Benchmark for sarcopside-type Ni3(PO4)2

### Band gap
| source | value | notes |
|---|---|---|
| PBEsol | 0.84 eV | calculated |
| LDA+U | 3.20 eV | calculated |
| r2SCAN+U | 3.91 eV | calculated |
| HSE06 | 4.96 eV | calculated |
| LAK | 2.88 eV | calculated |
| r2SCAN+rVV10 | 2.74 eV | calculated |
| r2SCAN+U+rVV10 | 3.92 eV | calculated |
| r2SCAN | 2.39 eV | calculated |
| mBJ | 4.93 eV | calculated |
| experiment | 4.74 eV | powder, diffuse reflectance |

### Static dielectric constant
| source | value | notes |
|---|---|---|
| r2SCAN+U and HSE06 | 6.35 | calculated |
| experiment | 6.23 | polycrystal, microwave resonance near 10 GHz |

### Volume
| source | value | notes |
|---|---|---|
| r2SCAN+rVV10 | 10.43 Å³/atom | calculated |
| r2SCAN+U | 10.68 Å³/atom | calculated |
| PBEsol | 10.41 Å³/atom | calculated |
| PET-OMat-S (machine-learned potential) | 11.02 Å³/atom | calculated |
| PBE+U | 11.01 Å³/atom | calculated |
| SevenNet-l3i5 (machine-learned potential) | 11.02 Å³/atom | calculated |
| r2SCAN+U+rVV10 | 10.53 Å³/atom | calculated |
| experiment | 10.65 Å³/atom | diffraction |
| experiment | 10.65 Å³/atom | diffraction |